How well do first-principles methods describe K2Co(SO4)2·6H2O (P21/c)?

### Density
| source | value | notes |
|---|---|---|
| r2SCAN+U | 2.23 g/cm³ | calculated |
| lab | 2.22 g/cm³ | - |
| lab | 2.218 g/cm³ | - |

### Volume
| source | value | notes |
|---|---|---|
| r2SCAN+U | 10.49 Å³/atom | calculated |
| lab | 10.63 Å³/atom | diffraction |